We ran r2SCAN on Ti$_{2}$CN (P-6m2, hexagonal) and found that its resistivity from phonons at 300 K (in the basal plane) is 39.65 μΩ cm, its resistivity from phonons at 300 K (along c) is 9.848 μΩ cm, its electron-phonon coupling constant λ is 0.470 and its electrons' mean free path at 300 K is 7.315 nm. When TaMoN (R3m, rhombohedral) is calculated with PBEsol, the elastic constant C13 is 248.1 GPa, the elastic constant C33 is 463.2 GPa, the elastic constant C44 is 72.17 GPa, the Drude plasma energy (mean over directions) is 4.872 eV, the Drude plasma energy (in the basal plane) is 4.845 eV and the Drude plasma energy (along c) is 4.927 eV. When InAl$_{2}$NAs$_{2}$ (I-4m2, tetragonal) (+1% equibiaxial strain in (001)) is calculated with HSE06, the theoretical smallest direct gap is 0.477 eV. When B32 LiAl is calculated with PBEsol, the density of states within about 0.2 eV of the Fermi level is 0.180 states/eV per atom and the mean Fermi velocity is 5.512 10⁵ m/s. When SnSi3 (P3m1) is calculated with PBEsol, the elastic constant C44 is 35.54 GPa, the Poisson's ratio (Hill average) is 0.264, the Vickers hardness (empirical estimate) is 6.214 GPa, the longitudinal speed of sound in a polycrystal is 5.952 km/s, the transverse speed of sound in a polycrystal is 3.369 km/s and the elastic Debye temperature is 390.9 K. We ran PBEsol on AlAs (at 0.5 GPa) and found that its volume is 23 Å³/atom. Experimentally, AlAs (F-43m) at ambient pressure has a volume of 22.67 Å³/atom (diffraction). When SrGaGeH (P3m1) is calculated with LDA, the theoretical smallest direct gap is 0.444 eV. When MAX-phase Ti$_{2}$AlN (-1% equibiaxial strain in (0001)) is calculated with PET-MAD-S 1.6 (machine-learned potential), the volume is 13 Å³/atom.